DFT results

orthorhombic Na2SiO3 (space group Cmc21, no. 36), -1.2% biaxial strain parallel to (010) | PBEsol+D3 | volume 12.4 Å³ per atom [expt.: unstrained Na2SiO3 (Cmc21): volume = 12.58 Å³/atom (diffraction)]
trigonal In2NSb (space group P3m1, no. 156) | PET-OMAD-S (machine-learned potential) (remark: doubtful: it relaxed to a cell whose proportions differ from the given one's by over 8%) | volume 22.0 Å³ per atom